Y2MgNi2 in P4/mbm, (110) surface, no spin / r2SCAN / surface energy γ 1.25 J/m2
PbZn2TiO6 in R3, No. 146 / r2SCAN+rVV10 / density 7.18 g cm⁻³ / formation energy with respect to competing phases 48 meV atom⁻¹ / atomization energy per atom 4.80 eV per atom
NdVO4 (neodymium vanadate) in I41/amd, No. 141 / r2SCAN / V/N 14.5 Å³/atom [measured: volume = 14.39 Å³/atom (diffraction)]
ThVN3 in R3c, No. 161 / r2SCAN / net spin moment 0.00 μB per atom
4H-SiC, doped with 10^17 cm⁻³ Ga, grown at 1425 °C with anion share 0.8 / our DFT code (r2SCAN) / decimal logarithm of the hole number density per cubic centimetre 16.60 / solid solubility as log10(atoms/cm³) 18.71
La2CeNiO6 in P4/mmm, No. 123 / r2SCAN+U / ΔE_f -3.20 eV per atom
NdIr2Si2 (001) in I4/mmm, No. 139 / RPBE / E_a(N2(g) dissociative adsorption, RPBE) 0.85 eV / DFT-RPBE N2 dissociation barrier relative to the adsorbed molecule 0.97 eV / DFT-RPBE transition state energy for dissociative chemisorption of N2 0.85 eV / RPBE E_ads(N2, molecular) -0.12 eV / RPBE energy of N2 fragments coadsorbed on neighboring sites -2.04 eV
TaS3 (tantalum trisulfide) in P21/m, No. 11 / rev-vdW-DF2 / ΔE_f -0.88 eV per atom
H–Si–Si(O)–H surface dimer (ε = −0.5%) / Quantum ESPRESSO (PBE, equivalent core) / Si(2p) core-electron binding energy shift at the left atom 0.05 eV / Si 2p CLS (right atom) 0.66 eV
SrNi2As2 in I4/mmm / r2SCAN / net spin moment 0.00 μB per atom
Na2Tl2OBr2 in I4/mmm / rev-vdW-DF2 / ΔE_f -1.15 eV per atom
NeAs4XeO6 (010) in Cm, No. 8 / HSE06, with the vacuum from r2SCAN+rVV10 / IP (HSE06) 6.82 eV / HSE06 electron affinity of the most stable surface 1.29 eV
BeGa2Br4 in P21, No. 4 / HSE06 / computed E_gap 3.68 eV
LiTi2Os3Si3 in Amm2, (011) surface / PET-MAD, on structures that it relaxed and DFT didn't (remark: on the Ti side of (011), with the saddle 0.83 eV below the gas) / dissociative adsorption barrier of gas-phase N2 (MLIP, on MLIP-relaxed structures) 0.00 eV
GaP–GaAs alloy (35% GaAs) doped with Be to 10^18.95 cm⁻³ and grown at 1000 °C at anion share 0.45 / VASP (PBEsol) / decimal logarithm of the hole number density per cubic centimetre 18.95 / acceptor level above the valence band maximum 0.0326 eV / log10 of the compensating charge density in e/cm³ 14.09 / supersaturation Δμ -0.827 eV
CsCl-type PdCu / PBE / V/N 13.7 Å³/atom [measured: volume = 13.34 Å³/atom (diffraction)]
reidite (zirconium orthosilicate) in I41/a, No. 88 / r2SCAN / electronic dielectric permittivity ε_el (r2SCAN meta-GGA) 4.22 [measured: ZrSiO4 (zircon, I41/amd): electronic permittivity = 3.84 (above 10^12 Hz)]
Si-face 3C-SiC(111) with mixed Br/H/OLi termination (1/3 ML each) under −0.5% strain / our DFT code (r2SCAN) / depth of the valence band maximum below the vacuum level 4.63 eV
Ba3CaNd8Pd4O20 in Fdd2, No. 43, nonmagnetic calculation / r2SCAN / density 7.26 g cm⁻³
Ge3Si2Te5 in Cm / r2SCAN+D4 / net spin moment 0.00 μB per atom
YTiO2N in Cc, (21-1) surface / r2SCAN / surface energy γ 1.46 J/m2
²H at 195 °C and +0.8 GPa in copper with 3000 parts per million of zirconium impurity / PBE (remark: positive pressure is hydrostatic tension) / migration energy 0.333 eV / trap binding energy 0.197 eV
fourfold vacancy beside Ti and Y in HfO2 at Δμ(O) = −4.15 eV / HSE06 / first-electron thermal trap depth below the CBM 2.23 eV / first-electron lattice relaxation energy E_rel 1.12 eV
Ba2IrI2 in R-3m, No. 166 / rev-vdW-DF2 (remark: the magnetic order is undecided) / net spin moment 0.20 μB per atom
Zr2WTc in Fm-3m, (210) surface / r2SCAN+rVV10 / surface energy γ 2.43 J/m2
ScSiTe in P4/nmm, No. 129 / r2SCAN+D4 / V/N 21.2 Å³/atom
BaCdOS in P63mc / r2SCAN / net spin moment 0.00 μB per atom
K2NiF6 in Fm-3m / r2SCANh / V/N 14.4 Å³/atom
Ra3SbN in Pm-3m, (110) surface / r2SCAN+rVV10 / surface energy γ 0.46 J/m2
CaDySi2 in Pmmn, (001) surface / r2SCAN / surface energy γ 0.56 J/m2
Ga2SnO4Cl2 in C2/m, No. 12 / r2SCAN+rVV10 / computed E_gap 2.87 eV
InAs grown cation-first on In4PAs3 that is strained by +1% / PBEsol / absolute barrier strain 0.133 %